First-principles data

triclinic TlHS in P$\bar{1}$, triclinic by rVV10 -> lattice constant a 4.071 Å, lattice constant b 4.077 Å, density 5.489 g/cm³, mean distance to the nearest neighbour 2.020 Å, mean distance from Tl to its 4 nearest neighbours 2.718 Å
TiNbWN3 in P-6 by DFT-r2SCAN -> lattice constant a 5.000 Å, lattice constant c 2.816 Å, density 9.988 g/cm³, mean distance to the nearest neighbour 2.172 Å
monoclinic MgCdZnO$_{3}$ in P2$_{1}$/m, monoclinic by DFT-r2SCAN -> lattice constant a 5.493 Å, lattice constant b 3.085 Å, lattice constant c 7.591 Å, density 6.457 g/cm³, mean distance to the nearest neighbour 2.134 Å, β of the conventional cell 90.20 °
tetragonal BaZrO$_{3}$ in I4/mcm, tetragonal, under biaxial strain of -3% in the (001) plane by DFT-PBEsol -> lattice constant a 5.720 Å, lattice constant c 8.550 Å, density 6.565 g/cm³, mean distance to the nearest neighbour 2.202 Å, shortest distance from Zr to its first shell of neighbours 2.052 Å, longest distance from Zr to its first shell of neighbours 2.138 Å; vs experiment: unstrained BaZrO3 (Pm-3m): density = 6.26 g/cm³ (pycnometry)
tetragonal Sc$_{2}$Ag$_{3}$ in I4/mmm, tetragonal, at 7.5 GPa by DFT-r2SCAN -> lattice constant a 3.418 Å, lattice constant c 15.31 Å, density 7.681 g/cm³, mean distance to the nearest neighbour 2.844 Å, shortest distance from Sc to its first shell of neighbours 2.832 Å, longest distance from Sc to its first shell of neighbours 3.418 Å
27R-SiC, uniaxial [1$\bar{1}$00] strain of +3% by DFT-HSE06 -> lattice constant a 3.138 Å, lattice constant c 67.71 Å, density 3.169 g/cm³, mean distance to the nearest neighbour 1.889 Å, shortest distance from Si to its first shell of neighbours 1.887 Å, longest distance from Si to its first shell of neighbours 1.917 Å; vs experiment: unstrained SiC (27R, R3m): a = 3.08, c = 68 Å, density = 3.21 g/cm³
2H-Ge by DFT-r2SCAN -> lattice constant a 3.995 Å, lattice constant c 6.597 Å, density 5.290 g/cm³, mean distance to the nearest neighbour 2.451 Å, shortest distance from Ge to its first shell of neighbours 2.451 Å, longest distance from Ge to its first shell of neighbours 2.468 Å; vs experiment: Ge (P63/mmc): a = 3.986, c = 6.577 Å (nanostructure, synchrotron X-ray diffraction); Ge (fcc, Fd-3m): density = 5.32 g/cm³ (293 K)
SrMg2PAs in Cm by DFT-r2SCAN -> lattice constant a 7.543 Å, lattice constant b 4.356 Å, lattice constant c 7.338 Å, density 3.335 g/cm³, mean distance to the nearest neighbour 2.738 Å, mean distance from Sr to its 6 nearest neighbours 3.175 Å
monoclinic Tl$_{2}$ZrCl$_{4}$IBr in Cm, monoclinic, under biaxial strain of +3% in the (001) plane by DFT-r2SCAN -> lattice constant a 13.56 Å, lattice constant b 7.398 Å, lattice constant c 7.249 Å, density 4.721 g/cm³, mean distance to the nearest neighbour 2.735 Å, shortest distance from Cl to its first shell of neighbours 2.468 Å
rhombohedral ZnSe in R3m, rhombohedral, under biaxial strain of -2% in the (0001) plane by DFT-HSE06 -> lattice constant a 3.948 Å, lattice constant c 40.05 Å, density 5.320 g/cm³, mean distance to the nearest neighbour 2.441 Å, shortest distance from Se to its first shell of neighbours 2.441 Å, longest distance from Se to its first shell of neighbours 2.466 Å; vs experiment: unstrained ZnSe (F-43m): density = 5.33 g/cm³
cubic Sr$_{3}$AsCl$_{3}$ in Pm$\bar{3}$m, cubic by DFT-r2SCAN -> lattice constant a 6.090 Å, density 3.265 g/cm³, mean distance to the nearest neighbour 3.045 Å
PtNi2Si in I4/mcm by DFT-r2SCAN -> lattice constant a 5.056 Å, lattice constant c 7.480 Å, density 11.83 g/cm³, mean distance to the nearest neighbour 2.361 Å